Relaxed structures from a DFT study of Ir on Mo's site in MoTe2 (P63/mmc)

They can include metastable forms and reference structures, such as a clean host or a free molecule. Learned potentials proposed many of the starting structures, and made any amorphous part.

A periodic cell (IrMo17Te36, charge -3), relaxed in HSE06 with forces of up to 0.16 eV/Å left:
54
Lattice="10.6266 0 0 5.3133 9.2029 0 0 0 14.1809" pbc="T T T"
Te 8.863 7.219 1.606
Te 5.253 1.029 1.651
Te 5.35 7.07 1.695
Te 3.514 4.098 1.784
Te 10.578 4.186 1.787
Te 12.338 7.237 1.823
Te 1.759 0.924 1.887
Te 7.156 4.061 1.87
Te 9.004 1.059 1.98
Mo 6.878 1.907 3.539
Mo 3.613 2.025 3.541
Ir 10.861 2.265 3.541
Mo 5.293 5.127 3.541
Mo 12.365 5.141 3.542
Mo 8.896 5.412 3.543
Mo 7.131 7.922 3.541
Mo 14.297 7.987 3.542
Mo 10.425 8.274 3.542
Te 9.002 1.059 5.101
Te 1.76 0.924 5.197
Te 7.156 4.058 5.211
Te 3.515 4.097 5.299
Te 10.577 4.186 5.298
Te 12.339 7.238 5.262
Te 5.254 1.031 5.43
Te 5.351 7.067 5.389
Te 8.863 7.221 5.479
Te 3.485 2.068 8.801
Te 10.652 2.066 8.816
Te 12.395 5.1 8.839
Te 7.082 1.994 8.907
Te 5.305 5.088 8.864
Te 8.848 5.105 8.867
Te 7.081 8.183 8.873
Te 10.635 8.194 8.887
Te 14.174 8.172 8.861
Mo 8.983 1.038 10.632
Mo 1.77 1.057 10.633
Mo 5.164 1.085 10.633
Mo 3.518 4.067 10.633
Mo 7.081 4.088 10.634
Mo 10.639 4.085 10.631
Mo 5.314 7.147 10.632
Mo 12.421 7.098 10.632
Mo 8.854 7.16 10.633
Te 7.083 1.993 12.358
Te 10.653 2.066 12.447
Te 5.305 5.089 12.402
Te 8.849 5.104 12.398
Te 12.394 5.1 12.425
Te 7.081 8.182 12.392
Te 10.637 8.192 12.377
Te 14.174 8.172 12.403
Te 3.485 2.068 12.467

A periodic cell (IrMo17Te36, charge -1), relaxed in HSE06:
54
Lattice="10.6266 0 0 5.3133 9.2029 0 0 0 14.1809" pbc="T T T"
Te 12.375 7.204 1.612
Te 1.892 0.942 1.686
Te 7.029 4.14 1.725
Te 5.343 0.999 1.758
Te 3.48 4.087 1.834
Te 5.301 7.182 1.8
Te 8.886 7.162 1.767
Te 8.912 1.084 1.944
Te 10.631 3.997 1.964
Ir 10.934 1.835 3.542
Mo 3.538 1.945 3.542
Mo 6.965 2.171 3.543
Mo 5.31 5.116 3.543
Mo 8.711 5.16 3.543
Mo 12.398 5.373 3.542
Mo 10.711 8.138 3.542
Mo 14.027 8.061 3.543
Mo 7.13 8.206 3.542
Te 8.915 1.085 5.139
Te 10.633 3.997 5.12
Te 5.342 0.998 5.325
Te 3.479 4.087 5.251
Te 5.3 7.182 5.287
Te 8.887 7.164 5.317
Te 1.893 0.943 5.399
Te 7.03 4.14 5.361
Te 12.377 7.206 5.473
Te 10.623 2.049 8.855
Te 3.539 2.051 8.862
Te 7.08 2.052 8.86
Te 5.301 5.117 8.855
Te 8.849 5.113 8.86
Te 12.388 5.114 8.856
Te 7.077 8.179 8.862
Te 10.619 8.187 8.863
Te 14.166 8.189 8.859
Mo 1.768 1.028 10.631
Mo 5.315 1.032 10.633
Mo 8.858 1.036 10.631
Mo 3.537 4.102 10.632
Mo 7.076 4.101 10.633
Mo 10.624 4.093 10.632
Mo 5.309 7.162 10.632
Mo 8.854 7.161 10.632
Mo 12.396 7.164 10.63
Te 10.623 2.048 12.406
Te 3.538 2.051 12.402
Te 7.083 2.051 12.405
Te 5.3 5.118 12.409
Te 8.85 5.113 12.405
Te 12.388 5.115 12.406
Te 7.078 8.18 12.402
Te 10.621 8.184 12.4
Te 14.164 8.19 12.402

A periodic cell (IrMo17Te36, charge +1, net moment 2 μB), relaxed in HSE06:
54
Lattice="10.6266 0 0 5.3133 9.2029 0 0 0 14.1809" pbc="T T T"
Te 5.315 1.015 1.744
Te 7.066 4.103 1.747
Te 5.315 7.138 1.748
Te 8.88 7.176 1.718
Te 12.387 7.165 1.734
Te 1.779 0.968 1.802
Te 3.526 4.087 1.782
Te 10.581 4.127 1.808
Te 8.958 1.08 1.911
Mo 3.551 2.014 3.542
Mo 7.007 2.09 3.542
Ir 10.814 2.15 3.542
Mo 5.315 5.114 3.542
Mo 12.376 5.147 3.542
Mo 8.779 5.192 3.542
Mo 7.111 8.082 3.541
Mo 14.159 8.084 3.542
Mo 10.637 8.182 3.542
Te 8.958 1.079 5.173
Te 1.78 0.967 5.282
Te 5.315 1.015 5.339
Te 3.526 4.086 5.301
Te 7.067 4.102 5.336
Te 10.582 4.126 5.275
Te 5.316 7.137 5.335
Te 12.388 7.164 5.349
Te 8.88 7.175 5.365
Te 3.536 2.041 8.861
Te 7.083 2.043 8.861
Te 10.624 2.043 8.862
Te 5.306 5.108 8.866
Te 8.851 5.111 8.863
Te 12.392 5.11 8.861
Te 7.08 8.179 8.864
Te 10.625 8.18 8.867
Te 14.166 8.181 8.861
Mo 1.771 1.025 10.633
Mo 5.314 1.028 10.632
Mo 8.857 1.026 10.632
Mo 3.538 4.089 10.632
Mo 7.084 4.09 10.633
Mo 10.627 4.091 10.631
Mo 5.312 7.16 10.632
Mo 8.855 7.159 10.632
Mo 12.402 7.159 10.632
Te 3.537 2.042 12.404
Te 7.083 2.042 12.404
Te 10.623 2.044 12.402
Te 5.306 5.109 12.399
Te 8.852 5.11 12.401
Te 12.392 5.109 12.403
Te 7.08 8.177 12.401
Te 10.625 8.18 12.398
Te 14.166 8.18 12.403

A periodic cell (IrMo17Te36, net moment 3 μB), relaxed in HSE06 with forces of up to 0.14 eV/Å left:
54
Lattice="10.6266 0 0 5.3133 9.2029 0 0 0 14.1809" pbc="T T T"
Te 5.301 1.003 1.733
Te 8.921 7.144 1.673
Te 12.349 7.146 1.693
Te 3.538 4.092 1.78
Te 7.089 4.106 1.767
Te 10.605 4.173 1.765
Te 5.319 7.188 1.826
Te 1.738 0.982 1.871
Te 8.94 1.064 1.921
Mo 3.583 2.027 3.542
Mo 6.978 2.049 3.541
Ir 10.731 2.258 3.542
Mo 5.317 5.087 3.542
Mo 8.835 5.185 3.542
Mo 12.382 5.152 3.542
Mo 7.272 8.041 3.541
Mo 14.006 8.069 3.542
Mo 10.623 8.16 3.542
Te 1.738 0.982 5.213
Te 8.94 1.064 5.163
Te 3.538 4.091 5.303
Te 7.089 4.104 5.316
Te 10.605 4.173 5.319
Te 5.32 7.186 5.258
Te 5.302 1.003 5.35
Te 8.921 7.144 5.411
Te 12.349 7.145 5.392
Te 3.537 2.039 8.859
Te 7.083 2.041 8.86
Te 10.624 2.04 8.862
Te 5.309 5.108 8.861
Te 8.851 5.107 8.864
Te 12.396 5.107 8.862
Te 7.082 8.177 8.861
Te 10.626 8.179 8.866
Te 14.168 8.179 8.86
Mo 1.773 1.023 10.633
Mo 5.315 1.028 10.632
Mo 8.857 1.024 10.632
Mo 3.544 4.087 10.632
Mo 7.084 4.088 10.632
Mo 10.629 4.088 10.632
Mo 5.315 7.159 10.631
Mo 8.856 7.158 10.632
Mo 12.403 7.157 10.632
Te 3.537 2.04 12.406
Te 7.083 2.041 12.405
Te 10.624 2.04 12.403
Te 5.309 5.109 12.403
Te 8.851 5.106 12.4
Te 12.396 5.106 12.402
Te 7.081 8.176 12.403
Te 10.626 8.178 12.398
Te 14.168 8.177 12.404

A periodic cell (IrMo17Te36, charge +3), relaxed in DD-RSH-CAM:
54
Lattice="10.6266 0 0 5.3133 9.2029 0 0 0 14.1809" pbc="T T T"
Te 7.081 4.107 1.75
Te 5.324 7.146 1.749
Te 8.877 7.173 1.701
Te 1.758 0.996 1.827
Te 5.316 1.024 1.771
Te 8.883 1.034 1.815
Te 3.551 4.095 1.762
Te 10.602 4.11 1.818
Te 12.398 7.164 1.758
Ir 10.638 2.071 3.535
Mo 5.32 5.114 3.547
Mo 3.549 2.054 3.558
Mo 7.072 2.072 3.558
Mo 12.415 5.128 3.553
Mo 8.797 5.191 3.555
Mo 7.121 8.084 3.555
Mo 14.178 8.141 3.555
Mo 10.614 8.17 3.552
Te 1.743 0.999 5.273
Te 5.318 1.028 5.334
Te 8.898 1.039 5.284
Te 3.552 4.1 5.343
Te 10.602 4.103 5.274
Te 12.397 7.164 5.346
Te 7.081 4.108 5.356
Te 5.323 7.141 5.355
Te 8.876 7.171 5.404
Te 8.858 5.109 8.85
Te 12.395 5.11 8.847
Te 14.168 8.182 8.848
Te 3.538 2.036 8.851
Te 7.085 2.037 8.851
Te 10.627 2.04 8.854
Te 5.311 5.112 8.858
Te 7.085 8.186 8.852
Te 10.625 8.181 8.855
Mo 1.775 1.027 10.629
Mo 5.318 1.027 10.624
Mo 8.858 1.025 10.624
Mo 3.542 4.09 10.62
Mo 7.093 4.091 10.618
Mo 10.632 4.093 10.618
Mo 5.317 7.169 10.621
Mo 8.857 7.161 10.619
Mo 12.402 7.163 10.617
Te 3.541 2.045 12.4
Te 7.084 2.046 12.398
Te 10.624 2.047 12.398
Te 5.312 5.111 12.387
Te 8.857 5.111 12.393
Te 12.394 5.113 12.394
Te 7.083 8.181 12.397
Te 10.626 8.179 12.392
Te 14.164 8.181 12.396

A periodic cell (IrMo17Te36, charge +3), relaxed in DD-RSH-CAM with forces of up to 0.10 eV/Å left:
54
Lattice="10.6266 0 0 5.3133 9.2029 0 0 0 14.1809" pbc="T T T"
Te 10.627 4.194 1.733
Te 5.314 7.098 1.727
Te 8.879 7.169 1.719
Te 12.378 7.174 1.74
Te 5.317 1.037 1.766
Te 3.541 4.087 1.765
Te 7.106 4.095 1.754
Te 1.673 1.01 1.893
Te 8.948 1.016 1.874
Mo 3.551 2.06 3.545
Mo 7.082 2.073 3.545
Mo 5.323 5.093 3.546
Mo 8.878 5.142 3.545
Mo 12.376 5.129 3.547
Mo 7.088 8.026 3.545
Mo 14.178 8.046 3.545
Mo 10.616 8.194 3.547
Ir 10.615 2.314 3.552
Te 1.678 1.009 5.202
Te 8.943 1.016 5.22
Te 5.317 1.039 5.326
Te 3.542 4.087 5.327
Te 7.104 4.097 5.337
Te 10.625 4.197 5.363
Te 5.314 7.1 5.363
Te 8.877 7.172 5.373
Te 12.379 7.177 5.352
Te 3.536 2.041 8.853
Te 7.084 2.04 8.853
Te 10.624 2.044 8.86
Te 5.311 5.105 8.862
Te 8.851 5.112 8.859
Te 12.397 5.111 8.858
Te 7.08 8.178 8.857
Te 10.626 8.181 8.863
Te 14.167 8.178 8.858
Mo 1.774 1.02 10.627
Mo 5.317 1.031 10.626
Mo 8.862 1.023 10.628
Mo 3.546 4.085 10.627
Mo 7.09 4.082 10.627
Mo 10.63 4.093 10.626
Mo 5.317 7.157 10.627
Mo 8.859 7.16 10.628
Mo 12.406 7.156 10.629
Te 3.54 2.035 12.401
Te 7.087 2.033 12.401
Te 10.627 2.037 12.395
Te 5.314 5.099 12.393
Te 8.854 5.104 12.395
Te 12.399 5.103 12.398
Te 7.084 8.172 12.399
Te 10.629 8.177 12.393
Te 14.172 8.171 12.399

A periodic cell (IrMo17Te36, charge +2, net moment 1 μB), relaxed in DD-RSH-CAM:
54
Lattice="10.6266 0 0 5.3133 9.2029 0 0 0 14.1809" pbc="T T T"
Te 5.314 1.042 1.742
Te 7.1 4.105 1.749
Te 10.625 4.187 1.717
Te 5.316 7.12 1.711
Te 8.879 7.172 1.715
Te 12.378 7.178 1.739
Te 3.546 4.098 1.764
Te 1.686 1.023 1.877
Te 8.939 1.026 1.868
Mo 3.566 2.06 3.539
Mo 7.061 2.074 3.539
Ir 10.62 2.308 3.539
Mo 5.327 5.123 3.54
Mo 8.883 5.138 3.54
Mo 12.365 5.125 3.54
Mo 7.083 8.044 3.539
Mo 14.186 8.055 3.539
Mo 10.617 8.213 3.54
Te 1.686 1.023 5.202
Te 8.939 1.025 5.209
Te 5.315 1.043 5.337
Te 3.547 4.096 5.316
Te 7.1 4.103 5.331
Te 12.379 7.178 5.341
Te 10.626 4.184 5.362
Te 5.317 7.118 5.367
Te 8.879 7.171 5.365
Te 3.538 2.044 8.858
Te 7.086 2.043 8.858
Te 10.626 2.046 8.862
Te 5.313 5.111 8.867
Te 8.854 5.115 8.863
Te 12.398 5.116 8.861
Te 7.084 8.185 8.861
Te 10.627 8.185 8.866
Te 14.169 8.183 8.862
Mo 1.774 1.029 10.636
Mo 5.317 1.034 10.634
Mo 8.859 1.03 10.635
Mo 3.544 4.092 10.635
Mo 7.091 4.09 10.634
Mo 10.631 4.096 10.633
Mo 5.319 7.165 10.635
Mo 8.857 7.166 10.635
Mo 12.404 7.164 10.635
Te 3.539 2.045 12.412
Te 7.086 2.045 12.412
Te 10.625 2.048 12.407
Te 5.313 5.11 12.402
Te 8.855 5.114 12.405
Te 12.397 5.115 12.407
Te 7.084 8.184 12.41
Te 10.627 8.186 12.404
Te 14.169 8.183 12.409

A periodic cell (IrMo17Te36, net moment 1 μB), relaxed in DD-RSH-CAM with forces of up to 0.13 eV/Å left:
54
Lattice="10.6266 0 0 5.3133 9.2029 0 0 0 14.1809" pbc="T T T"
Te 5.278 1.006 1.675
Te 10.634 4.216 1.696
Te 5.32 7.103 1.737
Te 8.891 7.177 1.711
Te 12.367 7.183 1.741
Te 3.541 4.074 1.788
Te 7.13 4.086 1.806
Te 1.678 1.008 1.905
Te 8.955 1.058 1.931
Mo 3.601 2.005 3.542
Mo 6.927 1.98 3.541
Ir 10.687 2.384 3.542
Mo 5.313 5.103 3.542
Mo 12.356 5.128 3.542
Mo 8.95 5.185 3.542
Mo 7.13 8.013 3.541
Mo 14.148 8.035 3.541
Mo 10.603 8.234 3.542
Te 1.677 1.008 5.179
Te 8.955 1.058 5.151
Te 3.541 4.074 5.296
Te 7.131 4.084 5.276
Te 5.321 7.102 5.346
Te 12.368 7.183 5.343
Te 5.28 1.007 5.407
Te 10.634 4.216 5.387
Te 8.891 7.176 5.372
Te 3.535 2.036 8.856
Te 7.086 2.036 8.854
Te 10.624 2.04 8.858
Te 5.312 5.1 8.856
Te 8.851 5.108 8.86
Te 12.399 5.108 8.858
Te 7.08 8.177 8.857
Te 10.625 8.175 8.862
Te 14.17 8.175 8.856
Mo 1.769 1.021 10.633
Mo 5.316 1.024 10.632
Mo 8.859 1.021 10.633
Mo 3.545 4.084 10.632
Mo 7.086 4.083 10.633
Mo 10.63 4.089 10.632
Mo 5.316 7.151 10.632
Mo 8.855 7.159 10.633
Mo 12.404 7.157 10.632
Te 3.536 2.037 12.409
Te 7.085 2.036 12.411
Te 10.623 2.04 12.408
Te 5.312 5.101 12.409
Te 8.851 5.107 12.404
Te 12.399 5.107 12.406
Te 7.08 8.175 12.408
Te 10.627 8.175 12.403
Te 14.17 8.174 12.408

A periodic cell (IrMo17Te36, charge -1, net moment 2 μB), relaxed in DD-RSH-CAM with forces of up to 0.15 eV/Å left:
54
Lattice="10.6266 0 0 5.3133 9.2029 0 0 0 14.1809" pbc="T T T"
Te 8.903 7.226 1.605
Te 5.285 1.005 1.688
Te 12.365 7.17 1.733
Te 1.781 0.932 1.843
Te 3.536 4.089 1.796
Te 7.141 4.084 1.834
Te 10.573 4.175 1.807
Te 5.326 7.135 1.76
Te 9.007 1.084 1.956
Mo 3.588 2.005 3.545
Mo 6.934 1.953 3.544
Ir 10.876 2.228 3.545
Mo 5.312 5.127 3.545
Mo 12.375 5.165 3.545
Mo 8.857 5.401 3.545
Mo 7.201 7.985 3.544
Mo 14.115 8.055 3.545
Mo 10.58 8.208 3.545
Te 9.006 1.083 5.133
Te 1.782 0.932 5.247
Te 3.536 4.089 5.294
Te 7.143 4.083 5.254
Te 10.573 4.175 5.282
Te 5.327 7.134 5.33
Te 5.286 1.006 5.399
Te 12.365 7.171 5.357
Te 8.902 7.227 5.484
Te 3.545 2.049 8.857
Te 7.096 2.05 8.858
Te 10.635 2.051 8.857
Te 5.319 5.109 8.857
Te 8.86 5.116 8.86
Te 12.406 5.116 8.855
Te 7.087 8.184 8.862
Te 10.638 8.188 8.865
Te 14.179 8.186 8.856
Mo 1.78 1.032 10.636
Mo 5.326 1.038 10.635
Mo 8.871 1.031 10.635
Mo 3.551 4.096 10.635
Mo 7.096 4.097 10.636
Mo 10.639 4.099 10.634
Mo 5.322 7.16 10.634
Mo 8.866 7.166 10.635
Mo 12.416 7.164 10.634
Te 3.547 2.049 12.414
Te 7.097 2.048 12.414
Te 10.634 2.051 12.412
Te 5.318 5.111 12.414
Te 8.862 5.115 12.411
Te 12.405 5.116 12.414
Te 7.087 8.183 12.408
Te 10.64 8.186 12.405
Te 14.179 8.185 12.412

A periodic cell (IrMo17Te36, charge -2, net moment 1 μB), relaxed in DD-RSH-CAM:
54
Lattice="10.6266 0 0 5.3133 9.2029 0 0 0 14.1809" pbc="T T T"
Te 5.324 0.971 1.618
Te 8.893 7.241 1.597
Te 12.338 7.165 1.702
Te 3.51 4.069 1.811
Te 7.133 4.063 1.836
Te 10.545 4.177 1.803
Te 5.318 7.151 1.792
Te 1.789 0.991 1.884
Te 8.955 1.049 1.939
Mo 3.739 1.948 3.542
Mo 6.904 1.908 3.54
Ir 10.762 2.229 3.542
Mo 5.309 5.101 3.542
Mo 12.333 5.196 3.542
Mo 8.831 5.406 3.541
Mo 7.239 8.014 3.543
Mo 14.039 8.049 3.542
Mo 10.582 8.209 3.542
Te 8.954 1.049 5.145
Te 1.788 0.991 5.202
Te 7.134 4.062 5.245
Te 3.51 4.069 5.271
Te 10.544 4.177 5.278
Te 5.318 7.148 5.293
Te 12.338 7.164 5.383
Te 5.323 0.973 5.464
Te 8.892 7.241 5.487
Te 5.309 5.103 8.846
Te 3.537 2.04 8.852
Te 7.088 2.043 8.856
Te 10.625 2.043 8.852
Te 8.848 5.11 8.855
Te 12.395 5.106 8.853
Te 7.074 8.178 8.854
Te 10.626 8.18 8.861
Te 14.169 8.178 8.852
Mo 1.769 1.025 10.633
Mo 5.315 1.028 10.633
Mo 8.864 1.023 10.633
Mo 3.545 4.089 10.632
Mo 7.081 4.093 10.634
Mo 10.625 4.09 10.633
Mo 5.312 7.15 10.631
Mo 8.853 7.161 10.632
Mo 12.403 7.156 10.631
Te 3.537 2.041 12.413
Te 7.089 2.042 12.411
Te 10.625 2.043 12.414
Te 5.307 5.105 12.419
Te 8.848 5.109 12.41
Te 12.394 5.106 12.411
Te 7.073 8.177 12.409
Te 10.628 8.176 12.404
Te 14.169 8.175 12.41

A periodic cell (IrMo17Te36, charge -3), relaxed in DD-RSH-CAM:
54
Lattice="10.6266 0 0 5.3133 9.2029 0 0 0 14.1809" pbc="T T T"
Te 5.285 1.006 1.606
Te 8.849 7.235 1.612
Te 5.294 7.082 1.703
Te 3.521 4.072 1.754
Te 10.574 4.189 1.773
Te 12.327 7.202 1.831
Te 1.794 0.952 1.917
Te 7.169 4.055 1.913
Te 8.999 1.087 1.964
Mo 6.873 1.834 3.54
Mo 3.719 2.027 3.544
Ir 10.836 2.279 3.542
Mo 5.246 5.122 3.541
Mo 12.386 5.092 3.545
Mo 8.923 5.44 3.546
Mo 7.09 7.912 3.538
Mo 14.242 8.056 3.541
Mo 10.432 8.305 3.541
Te 9.002 1.084 5.115
Te 1.794 0.95 5.167
Te 7.17 4.052 5.166
Te 3.523 4.076 5.333
Te 10.572 4.188 5.317
Te 12.329 7.206 5.254
Te 5.298 7.081 5.381
Te 5.286 1.006 5.477
Te 8.849 7.242 5.472
Te 3.531 2.041 8.846
Te 5.296 5.103 8.847
Te 8.849 5.111 8.842
Te 12.397 5.105 8.846
Te 14.158 8.166 8.835
Te 7.095 2.046 8.865
Te 10.626 2.048 8.854
Te 7.07 8.175 8.863
Te 10.625 8.178 8.862
Mo 1.775 1.031 10.633
Mo 5.309 1.04 10.632
Mo 8.877 0.995 10.63
Mo 3.536 4.079 10.634
Mo 7.086 4.115 10.634
Mo 10.624 4.105 10.633
Mo 5.285 7.148 10.63
Mo 8.85 7.138 10.632
Mo 12.414 7.147 10.632
Te 3.535 2.039 12.423
Te 7.097 2.045 12.398
Te 10.627 2.046 12.408
Te 5.3 5.105 12.42
Te 8.851 5.111 12.422
Te 12.396 5.108 12.419
Te 7.072 8.174 12.401
Te 10.627 8.179 12.4
Te 14.161 8.169 12.427

A periodic cell (IrMo17Te36, charge -3), relaxed in DD-RSH-CAM with forces of up to 0.11 eV/Å left:
54
Lattice="10.6266 0 0 5.3133 9.2029 0 0 0 14.1809" pbc="T T T"
Te 8.868 7.21 1.589
Te 5.252 1.027 1.655
Te 5.369 7.076 1.687
Te 3.523 4.1 1.785
Te 7.148 4.07 1.848
Te 10.577 4.184 1.79
Te 12.339 7.238 1.81
Te 1.757 0.921 1.873
Te 8.989 1.056 1.974
Mo 6.876 1.939 3.54
Mo 3.59 2.026 3.541
Ir 10.854 2.251 3.542
Mo 5.307 5.129 3.542
Mo 12.368 5.148 3.542
Mo 8.88 5.403 3.543
Mo 7.158 7.932 3.542
Mo 14.298 7.976 3.541
Mo 10.42 8.254 3.542
Te 8.989 1.055 5.107
Te 1.757 0.922 5.211
Te 7.148 4.068 5.233
Te 3.522 4.099 5.298
Te 10.577 4.184 5.294
Te 12.34 7.238 5.276
Te 5.252 1.028 5.426
Te 5.368 7.075 5.396
Te 8.868 7.211 5.495
Te 3.492 2.064 8.798
Te 10.645 2.062 8.821
Te 12.396 5.098 8.839
Te 7.08 2.003 8.899
Te 5.301 5.091 8.863
Te 8.848 5.106 8.86
Te 7.083 8.186 8.868
Te 10.634 8.193 8.886
Te 14.177 8.171 8.856
Mo 8.966 1.032 10.632
Mo 1.775 1.056 10.633
Mo 5.174 1.083 10.634
Mo 3.518 4.061 10.632
Mo 7.081 4.095 10.634
Mo 10.637 4.089 10.631
Mo 5.324 7.148 10.632
Mo 12.424 7.103 10.631
Mo 8.848 7.154 10.634
Te 7.08 2.002 12.367
Te 10.646 2.063 12.443
Te 5.3 5.092 12.403
Te 8.85 5.104 12.404
Te 12.395 5.098 12.423
Te 7.082 8.185 12.398
Te 10.638 8.19 12.379
Te 14.177 8.169 12.408
Te 3.491 2.064 12.47

A periodic cell (IrMo17Te36, charge -1), relaxed in DD-RSH-CAM:
54
Lattice="10.6266 0 0 5.3133 9.2029 0 0 0 14.1809" pbc="T T T"
Te 12.375 7.201 1.608
Te 1.892 0.944 1.681
Te 7.031 4.14 1.718
Te 5.343 0.996 1.753
Te 3.482 4.088 1.829
Te 5.302 7.181 1.795
Te 8.885 7.164 1.76
Te 8.91 1.083 1.942
Te 10.627 4.002 1.959
Ir 10.933 1.841 3.542
Mo 3.541 1.949 3.541
Mo 6.962 2.172 3.543
Mo 5.313 5.116 3.543
Mo 8.709 5.163 3.544
Mo 12.399 5.367 3.542
Mo 10.71 8.134 3.542
Mo 14.03 8.059 3.543
Mo 7.13 8.206 3.542
Te 8.913 1.084 5.142
Te 10.63 4.003 5.125
Te 5.342 0.996 5.33
Te 3.481 4.088 5.256
Te 5.301 7.181 5.292
Te 8.887 7.166 5.324
Te 1.893 0.944 5.403
Te 7.032 4.139 5.367
Te 12.378 7.204 5.476
Te 10.623 2.049 8.851
Te 3.539 2.05 8.858
Te 7.079 2.051 8.856
Te 5.301 5.117 8.85
Te 8.848 5.112 8.855
Te 12.387 5.113 8.852
Te 7.077 8.178 8.858
Te 10.619 8.186 8.859
Te 14.166 8.189 8.854
Mo 1.768 1.028 10.631
Mo 5.315 1.032 10.633
Mo 8.858 1.036 10.631
Mo 3.537 4.102 10.632
Mo 7.075 4.101 10.633
Mo 10.624 4.093 10.632
Mo 5.309 7.162 10.632
Mo 8.854 7.161 10.632
Mo 12.397 7.163 10.63
Te 10.623 2.048 12.41
Te 3.538 2.051 12.406
Te 7.083 2.051 12.409
Te 5.3 5.118 12.413
Te 8.85 5.112 12.409
Te 12.387 5.114 12.41
Te 7.078 8.18 12.406
Te 10.621 8.183 12.404
Te 14.164 8.19 12.406

A periodic cell (IrMo17Te36, charge +1, net moment 2 μB), relaxed in DD-RSH-CAM:
54
Lattice="10.6266 0 0 5.3133 9.2029 0 0 0 14.1809" pbc="T T T"
Te 5.316 1.015 1.741
Te 7.066 4.103 1.74
Te 5.315 7.139 1.74
Te 8.882 7.177 1.711
Te 12.387 7.165 1.729
Te 1.778 0.969 1.799
Te 3.528 4.088 1.778
Te 10.582 4.126 1.805
Te 8.952 1.076 1.906
Mo 3.551 2.018 3.542
Mo 7.007 2.094 3.542
Ir 10.807 2.147 3.542
Mo 5.319 5.116 3.542
Mo 12.378 5.146 3.542
Mo 8.778 5.192 3.542
Mo 7.111 8.08 3.541
Mo 14.162 8.082 3.541
Mo 10.637 8.181 3.542
Te 8.952 1.075 5.178
Te 1.779 0.968 5.284
Te 5.316 1.015 5.343
Te 3.529 4.088 5.306
Te 7.067 4.101 5.344
Te 10.583 4.125 5.278
Te 5.316 7.138 5.343
Te 8.882 7.177 5.372
Te 12.388 7.165 5.354
Te 3.536 2.041 8.857
Te 7.083 2.042 8.857
Te 10.623 2.043 8.858
Te 5.306 5.108 8.862
Te 8.85 5.11 8.859
Te 12.392 5.11 8.856
Te 7.08 8.178 8.86
Te 10.625 8.18 8.863
Te 14.166 8.181 8.857
Mo 1.771 1.025 10.633
Mo 5.315 1.029 10.632
Mo 8.858 1.026 10.632
Mo 3.538 4.089 10.632
Mo 7.085 4.09 10.633
Mo 10.627 4.091 10.631
Mo 5.312 7.16 10.632
Mo 8.855 7.159 10.632
Mo 12.402 7.159 10.632
Te 3.537 2.042 12.409
Te 7.083 2.042 12.408
Te 10.623 2.043 12.407
Te 5.306 5.109 12.403
Te 8.852 5.109 12.405
Te 12.391 5.109 12.408
Te 7.08 8.177 12.406
Te 10.625 8.18 12.402
Te 14.166 8.18 12.408

A periodic cell (IrMo17Te36, net moment 3 μB), relaxed in DD-RSH-CAM with forces of up to 0.12 eV/Å left:
54
Lattice="10.6266 0 0 5.3133 9.2029 0 0 0 14.1809" pbc="T T T"
Te 5.302 1.004 1.726
Te 8.921 7.146 1.667
Te 12.35 7.147 1.687
Te 3.538 4.092 1.777
Te 7.09 4.107 1.762
Te 10.604 4.174 1.762
Te 5.32 7.185 1.818
Te 1.738 0.984 1.867
Te 8.937 1.063 1.914
Mo 3.584 2.027 3.542
Mo 6.978 2.05 3.541
Ir 10.727 2.255 3.542
Mo 5.318 5.087 3.542
Mo 8.834 5.188 3.542
Mo 12.383 5.153 3.542
Mo 7.268 8.04 3.541
Mo 14.011 8.068 3.542
Mo 10.623 8.16 3.542
Te 1.738 0.983 5.217
Te 8.936 1.062 5.17
Te 3.538 4.091 5.307
Te 7.09 4.105 5.322
Te 10.604 4.173 5.321
Te 5.32 7.184 5.266
Te 5.303 1.004 5.357
Te 8.921 7.146 5.417
Te 12.35 7.146 5.398
Te 3.537 2.039 8.854
Te 7.083 2.04 8.855
Te 10.624 2.039 8.858
Te 5.309 5.108 8.857
Te 8.851 5.107 8.86
Te 12.396 5.107 8.858
Te 7.081 8.177 8.856
Te 10.626 8.179 8.863
Te 14.168 8.179 8.856
Mo 1.773 1.023 10.633
Mo 5.315 1.028 10.632
Mo 8.858 1.024 10.633
Mo 3.544 4.087 10.632
Mo 7.084 4.088 10.632
Mo 10.629 4.088 10.632
Mo 5.315 7.159 10.631
Mo 8.856 7.158 10.632
Mo 12.404 7.157 10.632
Te 3.537 2.04 12.41
Te 7.083 2.041 12.41
Te 10.624 2.039 12.407
Te 5.309 5.109 12.407
Te 8.851 5.106 12.404
Te 12.395 5.105 12.406
Te 7.081 8.176 12.408
Te 10.626 8.178 12.402
Te 14.168 8.177 12.408

A periodic cell (IrMo17Te36, charge +1), relaxed in HSE06:
54
Lattice="10.6266 0 0 5.3133 9.2029 0 0 0 14.1809" pbc="T T T"
Te 5.313 1.041 1.74
Te 10.631 4.203 1.696
Te 5.314 7.089 1.716
Te 8.88 7.17 1.735
Te 12.374 7.178 1.746
Te 3.533 4.085 1.782
Te 7.109 4.097 1.781
Te 1.654 1.011 1.915
Te 8.972 1.014 1.906
Mo 3.573 2.043 3.542
Mo 7.054 2.054 3.542
Ir 10.624 2.382 3.542
Mo 5.313 5.116 3.543
Mo 8.928 5.136 3.542
Mo 12.339 5.12 3.542
Mo 7.071 8.004 3.541
Mo 14.185 8.017 3.541
Mo 10.617 8.234 3.542
Te 1.655 1.009 5.17
Te 8.972 1.013 5.178
Te 5.314 1.042 5.344
Te 3.533 4.084 5.303
Te 7.11 4.096 5.304
Te 8.88 7.171 5.349
Te 12.376 7.179 5.338
Te 10.632 4.203 5.388
Te 5.314 7.089 5.367
Te 3.537 2.035 8.858
Te 7.087 2.035 8.858
Te 10.626 2.04 8.862
Te 5.313 5.099 8.864
Te 8.853 5.109 8.864
Te 12.399 5.109 8.863
Te 7.082 8.177 8.862
Te 10.627 8.178 8.865
Te 14.171 8.175 8.862
Mo 1.772 1.021 10.633
Mo 5.316 1.025 10.631
Mo 8.86 1.021 10.633
Mo 3.544 4.081 10.632
Mo 7.09 4.08 10.632
Mo 10.63 4.088 10.631
Mo 5.318 7.152 10.632
Mo 8.857 7.159 10.632
Mo 12.404 7.158 10.632
Te 3.538 2.037 12.406
Te 7.087 2.035 12.406
Te 10.625 2.041 12.402
Te 5.313 5.099 12.399
Te 8.854 5.108 12.398
Te 12.399 5.108 12.4
Te 7.082 8.175 12.403
Te 10.628 8.178 12.399
Te 14.171 8.174 12.402
